tetragonal sodium europium molybdate [I$\bar{4}$] by the Hubbard-I limit (on PBEsol, with multiplets scaled to measurement) -> valence-band-to-4f charge-transfer energy 3.1 eV, rare-earth valence (Hubbard-I) 3
monoclinic ClEuO$_4$W [C2/m] by the Hubbard-I limit (on PBEsol, with multiplets scaled to measurement) -> valence-band-to-4f charge-transfer energy 3.0 eV, rare-earth valence (Hubbard-I) 3
tetragonal Al$_2$ClO$_4$Yb [P4/mmm] by the Hubbard-I limit (on PBEsol, with multiplets scaled to measurement) -> valence-band-to-4f charge-transfer energy 3.5 eV, rare-earth valence (Hubbard-I) 3
glaserite-type K$_3$O$_8$V$_2$Yb by the Hubbard-I limit (on PBEsol, with multiplets scaled to measurement) -> valence-band-to-4f charge-transfer energy 4.1 eV, rare-earth valence (Hubbard-I) 3
LiEuOSe [P4/nmm] by the Hubbard-I limit (on PBEsol, with multiplets scaled to measurement) -> valence-band-to-4f charge-transfer energy 2.6 eV, rare-earth valence (Hubbard-I) 3
orthorhombic ytterbium phosphate [Cmcm] by the Hubbard-I limit (on PBEsol, with multiplets scaled to measurement) -> valence-band-to-4f charge-transfer energy 3.9 eV, rare-earth valence (Hubbard-I) 3
monoclinic europium oxysulfate [C2/c] by the Hubbard-I limit (on PBEsol, with multiplets scaled to measurement) -> valence-band-to-4f charge-transfer energy 3.3 eV, rare-earth valence (Hubbard-I) 3
EuSbO4 [P2/c] by the Hubbard-I limit (on PBEsol, with multiplets scaled to measurement) -> valence-band-to-4f charge-transfer energy 3.45 eV, rare-earth valence (Hubbard-I) 3
zircon-type ytterbium arsenate by the Hubbard-I limit (on PBEsol, with multiplets scaled to measurement) -> valence-band-to-4f charge-transfer energy 4.3 eV, rare-earth valence (Hubbard-I) 3
double perovskite O$_6$SbSr$_2$Yb by the Hubbard-I limit (on PBEsol, with multiplets scaled to measurement) -> valence-band-to-4f charge-transfer energy 4.1 eV, rare-earth valence (Hubbard-I) 3